rock-salt LaP [Fm-3m] was studied in DFT-PBEsol, where its longitudinal acoustic velocity (polycrystalline average) equals 5.152 km/s, its isotropic aggregate V$_S$ equals 2.972 km/s and its Debye temperature Θ$_D$ from the average sound velocity equals 328.6 K.
Br$_{12}$Cs$_4$GeSn [R$\bar{3}$m] was studied in DFT-PBEsol, where its mean atomic volume equals 34.4 Å³ per atom.
Within DFT-PBE, AsIn$_2$N [R3m] is found to have a lattice parameter a of 3.927 Å, a c-axis length of 20.02 Å, a crystal density of 5.934 g/cm^3 and an average nearest-neighbour interatomic distance of 2.322 Å.
Ba2AlTaO6 [Fm-3m] was studied in SCAN, where its electron effective mass m* equals 0.88 m_e.
Within DFT-PBE, CuAu-ordered CuInTe2 [P-4m2] is found to have a Voigt–Reuss–Hill shear modulus of 18.98 GPa, a VRH-averaged elastic modulus E of 49.60 GPa and an E − E(P3m1) of -51.50 meV atom⁻¹. Measurements on CuInTe2 (chalcopyrite, I-42d) find a Young's modulus of 64 GPa (ultrasound).
Within DFT-PBE, wurtzite boron nitride (-0.8% uniaxial strain along [11-20]) is found to have a calculated bandgap energy of 5.15 eV. In the lab, unstrained BN (phase not stated) shows a band gap of 6.4 eV (300 K, indirect).
C$_2$HfSi [P6$_3$mc] was studied in DFT (r2SCAN), where its hole conductivity effective mass (directional harmonic mean) equals 0.409 m_e.
Within PET-OMAD-S+D3(BJ) (machine-learned potential), Au$_2$Cl$_3$Cs$_2$I$_3$ [Fmm2] (remark: without LO-TO splitting) is found to have a maximum zone-center phonon frequency (no LO-TO splitting) of 334 cm-1.
Ti7CN6 [R-3m] (+2.4% uniaxial strain along [0001], other dimensions held) was studied in PET-OMat-S (machine-learned potential), where its strain energy per atom equals 7.865 meV atom⁻¹ and its axial stress under uniaxial loading (tensile positive) equals 10.71 GPa.
AsGa$_8$P$_7$ [F$\bar{4}$3m] was studied in HSE03, where its calculated bandgap energy equals 1.96 eV.
Sb2Te3 [R-3m] (-3% biaxial strain in the (0001) plane) was studied in r2SCAN+rVV10, where its strain energy per atom equals 15.07 meV atom⁻¹ and its average in-plane normal stress (+ tensile, − compressive) equals -2.522 GPa.
Al$_3$AsP$_2$ [P3m1] was studied in DFT (r2SCAN), where its electron effective mass m* equals 0.32 m_e.
AlGa$_3$O$_6$ [R3] (+3% biaxial strain in the (0001) plane) was studied in PET-OMAD-S (machine-learned potential), where its strain energy per atom equals 23.14 meV atom⁻¹ and its average in-plane normal stress (+ tensile, − compressive) equals 12.73 GPa.
AlGa$_2$InO$_6$ [Cm] was studied in DFT-PBE, where its electron effective mass m* equals 0.25 m_e.
Within DFT-PBEsol, titanium(II) bromide (TiBr$_2$) [Fm$\bar{3}$m] is found to have a compression modulus of 55 GPa.
AlInNa$_2$O$_{12}$Si$_4$ [C2] (+1.2% biaxial strain in the (001) plane) was studied in DFT-PBE, where its lattice parameter a equals 9.924 Å, its unit-cell edge length b equals 9.050 Å, its c-axis length equals 5.378 Å, its crystal density equals 3.570 g/cm^3, its average nearest-neighbour interatomic distance equals 1.748 Å and its shortest Si–neighbor distance in the first coordination shell equals 1.603 Å.
Ag$_4$Al$_5$Cu [P$\bar{6}$m2] (+2.25% shear strain between [11-20] and [0001]) was studied in EAM (force field) (remark: doubtful: it relaxed to a cell whose proportions differ from the given one's by over 8%), where its strain energy per atom equals 0.558 meV atom⁻¹ and its τ$_{shear}$ equals 0.479 GPa.
ZrSe2 [I41/amd] was studied in DFT (r2SCAN), where its calculated bandgap energy equals 0.22 eV. Experimentally, ZrSe2 (P-3m1) has a band gap of 1.12 eV (single crystal, optical absorption).
K$_2$NbO$_6$V [Pm] was studied in DFT-PBEsol (remark: without LO-TO splitting), where its maximum zone-center phonon frequency (no LO-TO splitting) equals 908 cm-1.
Within SevenNet-l3i5 (machine-learned potential), Cu$_4$Ga$_3$InO$_8$ [P$\bar{3}$m1] (+3% biaxial strain in the (0001) plane, other dimensions held) is found to have a strain energy per atom of 17.76 meV atom⁻¹ and an average in-plane normal stress (+ tensile, − compressive) of 7.367 GPa.
Within optB86b-vdW+U, HfSe$_8$TiZr$_2$ [Amm2] is found to have a hole conductivity effective mass (directional harmonic mean) of 0.295 m_e.
F$_2$HfN$_2$Zr [P$\bar{4}$m2] was studied in PET-MAD-S 1.6 (machine-learned potential), where its ΔE$_f$ equals -2.61 eV atom⁻¹.
A two-dimensional (2D) nanosheet of PtSe$_4$Sn (+2% biaxial strain in its plane) was studied in HSE06@PBE, where its calculated bandgap energy equals 1.58 eV.
Ge$_2$PbSi [P$\bar{4}$m2] (+1% biaxial strain in the (001) plane) was studied in DFT (r2SCAN), where its out-of-plane strain normal to (001) equals -0.857 %.